## ordered Hf0.75Zr0.25S1.25Se0.75 (P3m1, No. 156)
HSE03 results
calculated bandgap: 0.6 eV

## WTiK2N4 (I-4, No. 82)
PBEsol+DMFT results
calculated bandgap: 2.8 eV

## Ga3AlAs3Sb (R3m), +1.2% biaxial strain in the (0001) plane
SCAN results
calculated bandgap: 0.0 eV

## cubic CaSiO3 perovskite (Pm-3m, No. 221), -2.25% biaxial strain in the (001) plane
LDA results
calculated bandgap: 4.2 eV

## Cd5S4Se (I4/m), +2% uniaxial strain along [001]
r²SCAN results
calculated bandgap: 0.5 eV

## PtCo4Fe (P6/mmm, No. 191), +4.5% shear strain between [0001] and [11-20]
HISS results
calculated bandgap: 0.0 eV

## ordered ZnS0.25Se0.75 (Amm2, No. 38)
r²SCAN results
calculated bandgap: 1.9 eV

## AlCdAgTe3 (Cm, No. 8), +1.6% biaxial strain in the (001) plane
MS2 results
calculated bandgap: 0.8 eV

## HfLaSbO6 (P312, No. 149)
HSE results
calculated bandgap: 5.2 eV

## GaAgTe2 (P-4m2, No. 115)
vdW-DF-cx results
calculated bandgap: 0.0 eV
measured: GaAgTe2 (chalcopyrite, I-42d): band gap 1.32 eV (298 K, direct)

## Mo2Y2O7 pyrochlore, at 10 GPa
HSE results
calculated bandgap: 0.0 eV

## Mo3Nb2Se10 (Cm, No. 8)
BEEF-vdW results
calculated bandgap: 0.0 eV

## GeSbTe3 (R3m)
HSE results
calculated bandgap: 0.0 eV

## HgCl2 (P-3m1, No. 164)
r²SCAN+D3(BJ) results
remark: doubtful: two programs disagree under rev-vdW-DF2
calculated bandgap: 2.5 eV
measured: HgCl2 (Pnma): optical gap 4.45 eV (300 K, optical absorption edge)

## NiNb3O8 (Cm, No. 8)
HSE results
calculated bandgap: 0.0 eV

## wolframite TaInO4 (P2/c, No. 13), +2% biaxial strain in the (010) plane
DD-RSH-CAM results
calculated bandgap: 6.1 eV